Within AM05+U, tetragonal SrTiO3 in I4/mcm is found to have a volume of 12 Å³ per atom. Experiment gives it a volume of 11.84 Å³/atom (diffraction).
Within GFN1-xTB (tight binding), ordered In0.4Ga0.6N in R3m (remark: without LO-TO splitting) is found to have a highest zone-center phonon of 504 cm⁻¹.
Within DFT (PBE), InGa3Sb4 in Amm2 (remark: without LO-TO splitting) is found to have a highest zone-center phonon of 199 cm⁻¹.
RbZn4As3 in P4/mmm ((001) plane strained biaxially by -1.5%) was studied in r2SCAN meta-GGA, where its energy relative to the unstrained cell equals 3.359 meV/atom and its mean in-plane stress, positive in tension equals -1.637 GPa.